PBEsol gives the cesium neptunium copper sulfide CsNpCuS3 (No. 63) (+3% uniaxial deformation along [010]) a magnetization M of 0.50 Bohr magnetons per atom.
rVV10 gives La2CCl2 (P-3m1) (on the lattice of Gd2CCl2) an average nearest-neighbor distance of 2.741 Å and a ⟨d⟩ from the La site to its 6 NNs of 2.763 Å.
PBEsol gives FeCo3Pd intermetallic (No. 2) (+1.5% uniaxial deformation along [010]) a magnetization M of 1.59 Bohr magnetons per atom.
LDA predicts that CrPt4Ni3 intermetallic (No. 139) (-3.6% uniaxial deformation along [001]) (remark: doubtful) has a mean atomic volume of 12.5 Å^3/atom.
PBEsol predicts that the sodium silver aluminum bromide NaAg2AlBr6 (No. 225) has a mean atomic volume of 27.5 Å^3/atom.
MACE-MPA-0 (machine-learned potential) predicts that Ti3Ni5 (Cmmm) (remark: doubtful: it relaxed to a cell whose proportions differ from the given one's by over 8%) has a mean atomic volume of 12.7 Å^3/atom.
r²SCAN predicts that ScPt6Ag intermetallic (No. 123) ((001)-plane biaxial strain: +0.8%) has a mean atomic volume of 15.8 Å^3/atom.
PBEsol gives NbMoPtAl5 intermetallic (No. 25) a mean atomic volume of 15.2 Å^3/atom.
r²SCAN gives TiCo4Al3 intermetallic (No. 123) ((110)-plane biaxial strain: -1.2%) an ε_⊥ (normal to the (110) plane) of 0.821 %.
r2SCANh gives Ga2Se2Te (No. 109) ((001)-plane biaxial strain: +1.5%) a theoretical VBM–CBM gap of 2.70 eV.
OFR2 gives ordered Sc2P0.5As0.5Bi (No. 10) ((010)-plane biaxial strain: -1%) a mean atomic volume of 22.3 Å^3/atom.
PBEsol gives the lanthanum manganese oxide La2Mn2O5 (No. 55) a mean atomic volume of 12.2 Å^3/atom.
PET-MAD-S 1.6 (machine-learned potential) gives the indium bismuth sulfide In4BiS3 (No. 139) (remark: without LO-TO splitting) a top zone-centre optical mode of 200 cm⁻¹.
r²SCAN predicts that Ni5PtCu10 intermetallic (No. 65) (remark: doubtful) has a density of states within about 0.4 eV of the Fermi energy of 0.981 states/eV per atom.
SG4 gives GaAgSTe (No. 156) (remark: doubtful: it includes the strain energy of another functional's geometry) a ΔE_f of 0.06 eV/atom.
PBEsol predicts that the manganese selenide MnSe (No. 194) (spiral magnetic structure, 90° turn angle) has a density of states within about 0.4 eV of the Fermi energy of 0.615 states/eV per atom, a maximum site-projected spin moment of 3.622 μ_B and a ΔE vs. the calculation with initially parallel spins of -66.73 meV per Mn atom.
PBEsol gives the lithium oxide Li2O (No. 62) ((100)-plane biaxial strain: -1.5%) a hole effective mass (harmonic mean over directions) of 1.470 m0, a strain energy per atom of 2.562 meV per atom and an average of the two in-plane principal stresses (tension taken as positive) of -2.921 GPa.
MACE-MPA-0 (machine-learned potential) gives Cd3Sn3Se5Te (No. 156) a mean atomic volume of 26.5 Å^3/atom.
WC predicts that Co3Ga intermetallic (No. 225) has a density of states within about 0.2 eV of the Fermi energy of 1.222 states/eV per atom, a mean Fermi velocity ⟨v_F⟩ of 2.197 10⁵ m/s, a spin polarisation near the Fermi level of -64.07 % and a maximum site-projected spin moment of 1.667 μ_B.
mBEEF predicts that CdAl4SbAs3Se (Pm) (+2.25% biaxial strain in the (100) plane, other dimensions held) has a conduction-band effective mass of 0.12 m0.
SCAN predicts that Mg2NiAg intermetallic (No. 225) has a mean atomic volume of 15.6 Å^3/atom.
HISS+SOC predicts that V5CoSi2 (P-4m2) has a theoretical VBM–CBM gap of 0.00 eV.
HSE06+D3(BJ) gives Ga3AlSe3S (P3m1) (at 4.5 GPa) a theoretical VBM–CBM gap of 1.43 eV.
When unstrained AlN (wurtzite, P63mc) is measured, the band gap is 6.2 eV (300 K, direct). rVV10 gives B1 AlN (+0.75% uniaxial deformation along [001]) a theoretical VBM–CBM gap of 4.09 eV.
In experiments on unstrained Ba2WO5 (Pnma), the band gap is 3.9 eV (powder, UV-vis diffuse reflectance). HSE06 predicts that the barium tungsten oxide Ba2WO5 (No. 62) ((001)-plane biaxial strain: +0.5%) has a theoretical smallest valence-to-conduction band gap at the same k-point of 4.367 eV, a strain energy per atom of 0.171 meV per atom and an average of the two in-plane principal stresses (tension taken as positive) of 0.663 GPa.
PBEsol gives ordered Sn0.5Ge0.5S0.5Te0.5 (No. 6) (+3% [010] uniaxial strain, lateral dimensions fixed) a hole effective mass (harmonic mean over directions) of 0.259 m0.
Experiment gives unstrained Si3N4 (P63/m) a volume of 10.39 Å³/atom (200 K, diffraction). PBEsol gives γ-Si3N4 (Fd-3m) (-1.5% biaxial strain in the (111) plane) a mean atomic volume of 8.1 Å^3/atom.
mBJ predicts that PbCs2F2I4 (No. 139) (remark: doubtful) has a hole effective mass (harmonic mean over directions) of 1.098 m0.
r²SCAN gives NbHfBaNaO6 (No. 216) a theoretical VBM–CBM gap of 2.93 eV.
r²SCAN predicts that the lithium calcium lead chloride Li2CaPbCl6 (No. 146) (+1.5% uniaxial deformation along [0001]) (remark: doubtful) has a hole effective mass (harmonic mean over directions) of 2.650 m0.
r²SCAN gives Cr4Sn intermetallic (No. 87) an elastic modulus C33 of 386.6 GPa, an elastic modulus C44 of 123.4 GPa, a Poisson's ratio (Hill) of 0.278, a longitudinal sound velocity v_l (polycrystalline) of 6.711 km s⁻¹, a polycrystalline transverse sound velocity of 3.724 km s⁻¹ and a Debye temperature from elastic constants of 525.4 K.
r²SCAN predicts that Y3Ru2In intermetallic (No. 123) (-1% uniaxial deformation along [100]) has a lattice parameter c of 11.01 Å, a mass density of 7.389 g cm⁻³, an average nearest-neighbor distance of 2.984 Å, a minimum first-shell distance around Y of 2.906 Å, a longest Y bond length in the first coordination shell of 3.472 Å and a mean lateral strain ε_lat of 0.338 %.